PrAl2Si2 (P-3m1): calculated and measured properties

Lattice constant a. Calculations give 4.163 Å with GGA-PBEsol. In the lab it is 4.21 Å (X-ray powder diffraction).

Lattice constant c. Calculations give 6.769 Å with GGA-PBEsol. Experiment gives 6.842 Å (X-ray powder diffraction).